BaPd(SeO3)2 in C2/c, #15; r2SCAN; RMS atomic displacement (Se, a axis, 298 K): 0.126 Å; b-axis RMS displacement of Se at 298 K: 0.111 Å; √⟨u_c²⟩ of Se at 298 K: 0.109 Å; RMS atomic displacement (O, a axis, 298 K): 0.168 Å; b-axis RMS displacement of O at 298 K: 0.132 Å; √⟨u_c²⟩ of O at 298 K: 0.125 Å
Li4SnOsO6 in C2; r2SCAN shifted to the HSE06 gap; calculated absorption onset relative to the band gap: 0.03 eV; photon energy at which the direct absorption coefficient reaches 10 μm⁻¹: 1.89 eV; direct optical absorption coefficient α at λ = 589 nm: 42 per μm; maximum theoretical PV efficiency for a 0.5-micrometer-thick absorber (direct absorption only): 16.5 %
β-InSe in P63/mmc, #194; HSE06 with spin–orbit coupling; intrinsic c-axis conductivity normalised by the relaxation time τ at 600 K: 5.2e-05 ×10¹⁸ per Ω m s; intrinsic c-axis conductivity normalised by the relaxation time τ at 900 K: 0.0040 ×10¹⁸ per Ω m s
KPt2S3 (potassium platinum sulfide) in R-3m, #166; r2SCAN; √⟨u_c²⟩ of K at 298 K: 0.143 Å; rms thermal displacement of K atoms normal to the c axis at 298 K: 0.199 Å; √⟨u_c²⟩ of Pt at 298 K: 0.131 Å; rms thermal displacement of Pt atoms normal to the c axis at 298 K: 0.083 Å; √⟨u_c²⟩ of S at 298 K: 0.135 Å; rms thermal displacement of S atoms normal to the c axis at 298 K: 0.097 Å
tetragonal LaVO4 in I41/amd, interstitial V; r2SCAN with HSE06 band edges; (+5/+4) thermodynamic transition level above the valence band edge: 0.53 eV
HfCoIrGa in F-43m; r2SCAN with spin–orbit coupling; orbital moment of Co for c-axis magnetisation: 0.046 Bohr magnetons; orbital moment of Ir for c-axis magnetisation: 0.027 Bohr magnetons; Ir orbital moment for magnetization along the a axis: 0.009 Bohr magnetons
Sr2Pt2Zn intermetallic in Immm, #71; r2SCAN; EFG tensor eigenvalue V_zz for Pt: -33.2 ×10²¹ V/m²; Pt quadrupolar asymmetry parameter η_Q: 0.82
BaGa2Ge2O8 in P21/c, #14, Sb_{Ge} defect, 4e site, x = 0.44, y = 0.7, z = 0.07, in the growth limit that most favours the defect; r2SCAN with HSE06 band edges; E_form (E_F at midgap): 0.83 eV
AgPtAsS2 in Cmc21, #36; HSE06 with spin–orbit coupling; intrinsic c-axis conductivity normalised by the relaxation time τ at 300 K: 2.4e-06 ×10¹⁸ per Ω m s
NiCo2IrSe8 (nickel cobalt iridium selenide) in P2/m, #10; r2SCAN; EFG tensor eigenvalue V_zz for Ir: 7.15 ×10²¹ V/m²; Ir quadrupolar asymmetry parameter η_Q: 0.83; magnitude of e²qQ/h at the Ir site: 141 MHz; maximum iridium nuclear quadrupole resonance (NQR) frequency: 78.2 MHz
SrPd(SeO3)2 in C2/c, #15; r2SCAN; root-mean-square displacement of Sr along one axis at 298 K: 0.105 Å; root-mean-square displacement of Pd along one axis at 298 K: 0.096 Å; root-mean-square displacement of Se along one axis at 298 K: 0.102 Å; root-mean-square displacement of O along one axis at 298 K: 0.123 Å
FePd2Pt2 intermetallic in I4/mmm, #139; r2SCAN with spin–orbit coupling; orbital moment of Fe for c-axis magnetisation: 0.059 Bohr magnetons; orbital moment of Pd for c-axis magnetisation: 0.008 Bohr magnetons; orbital moment of Pt for c-axis magnetisation: 0.058 Bohr magnetons; Fe orbital moment for magnetization along the a axis: 0.065 Bohr magnetons; Pd orbital moment for magnetization along the a axis: 0.003 Bohr magnetons; Pt orbital moment for magnetization along the a axis: 0.079 Bohr magnetons
La2O2Se in P-3m1, #164, vanadium-on-La substitution, growth conditions most conducive to defect formation; r2SCAN with HSE06 band edges; E_form (E_F at midgap): 1.57 eV
Ba2Pd4AuSb3 (barium palladium gold antimonide) in P-4m2, #115; r2SCAN; magnitude of e²qQ/h at the Au site: 209 MHz; maximum gold nuclear quadrupole resonance (NQR) frequency: 104 MHz
Fe3Co4Pt in P4/mmm; r2SCAN with spin–orbit coupling; orbital moment of Co for c-axis magnetisation: 0.051 Bohr magnetons; Co orbital moment for magnetization along the a axis: 0.049 Bohr magnetons
Zr4Co3Ir intermetallic in Pmmm, #47; r2SCAN; EFG tensor eigenvalue V_zz for Ir: 15.3 ×10²¹ V/m²; Ir quadrupolar asymmetry parameter η_Q: 0.28; magnitude of e²qQ/h at the Ir site: 303 MHz; maximum iridium nuclear quadrupole resonance (NQR) frequency: 153 MHz
In3PO4 in P63, #173; r2SCAN; upper bound on the polarization switching barrier: 61.4 meV atom⁻¹; upper bound on the polar well depth: 48.6 meV atom⁻¹; E_nonpolar − E_polar: 48.6 meV atom⁻¹
amorphous GeO2, interstitial C; HSE06 (remark: this method missed its lab check; a learned potential made the glass; only 3 of 6 sites gave a value); standard deviation of the vertical -1 → 0 trap level above the valence band edge, taken over sites: 0.68 eV; standard deviation of the vertical -2 → -1 trap level above the valence band edge, taken over sites: 0.53 eV
CsPbHoCl6 (cesium lead holmium chloride) in P312, #149; HSE06 (remark: 4f levels left out); calculated band gap with SOC: 4.62 eV; calculated minimum vertical band gap in the presence of SOC: 4.63 eV
Zr2Fe3Sn in P63/mmc; r2SCAN with spin–orbit coupling; magnetocrystalline anisotropy constant: -0.61 MJ/m³; magneto-crystalline anisotropy energy E_MCA: -0.13 meV per magnetic atom
Sr2CrO4 in Cmce; r2SCAN+U; mean atomic volume: 13.0 Å^3/atom [measured: Sr2CrO4 (Pna21): volume 14.80 Å³/atom (diffraction)]
double perovskite Ca3WO6, W_{Ca} defect, Wyckoff position 2a at (0, 0, 0), chemical potentials most favourable to the defect; r2SCAN with HSE06 band edges; formation energy at the VBM for charge state -2: 11.49 eV
BaAg2S2 in P-3m1, Gd on Ag's site, in the growth that favours it most; r2SCAN with HSE06 band edges (remark: further charges may be stable); E_form (E_F at midgap): 2.08 eV
HfSnO4 (hafnium tin oxide) in Cmmm, #65, Nb_{Hf} defect, growth conditions most conducive to defect formation; r2SCAN with HSE06 band edges (remark: further charges may be stable); formation energy at the VBM for charge state +1: -3.02 eV; formation energy at the VBM for charge state -1: 5.10 eV
K8Au2OSe in Cmmm, #65; r2SCAN; EFG tensor eigenvalue V_zz for Au: -8.25 ×10²¹ V/m²; Au quadrupolar asymmetry parameter η_Q: 0.51; magnitude of e²qQ/h at the Au site: 109 MHz; maximum gold nuclear quadrupole resonance (NQR) frequency: 56.9 MHz
α-V2O5 in Pmmn, C on O's site, site 4e at 0.25 0.57 1.0; r2SCAN+rVV10 with HSE06 band edges; (+4/+2) thermodynamic transition level above the valence band edge: 2.40 eV; (+4/+2) thermodynamic transition level below the conduction band edge: 0.86 eV
La2RhAuC in P4/mmm; r2SCAN; EFG tensor eigenvalue V_zz for Au: -5.88 ×10²¹ V/m²; Au quadrupolar asymmetry parameter η_Q: 0.00; magnitude of e²qQ/h at the Au site: 77.8 MHz; maximum gold nuclear quadrupole resonance (NQR) frequency: 38.9 MHz
orthorhombic Ca3Mn2O7 in Cmc21, #36; r2SCAN; Néel transition temperature: 67 K; mean-field transition temperature T_MF: 123 K; Weiss temperature θ_W: -172 K [measured: Néel temperature 120 K]
Ag3PdF7 in Cm; r2SCAN; root-mean-square displacement of Ag along one axis at 0 K: 0.049 Å; root-mean-square displacement of Pd along one axis at 0 K: 0.037 Å; root-mean-square displacement of F along one axis at 0 K: 0.072 Å
La4PdC (lanthanum palladium carbide) in C2/c, #15; r2SCAN; EFG tensor eigenvalue V_zz for Pd: -12.0 ×10²¹ V/m²; Pd quadrupolar asymmetry parameter η_Q: 0.81; magnitude of e²qQ/h at the Pd site: 192 MHz; maximum palladium nuclear quadrupole resonance (NQR) frequency: 52.3 MHz; C quadrupolar asymmetry parameter η_Q: 0.07
MgGa4O7 (magnesium gallium oxide) in C2/c, #15, Mn_{Mg} defect, growth conditions most conducive to defect formation; r2SCAN with HSE06 band edges; formation energy at the VBM for charge state 0: 0.01 eV
Pt2NiGe in P4/mmm; r2SCAN with spin–orbit coupling; magnetocrystalline anisotropy constant: 6.34 MJ/m³; magneto-crystalline anisotropy energy E_MCA: 2.2 meV per magnetic atom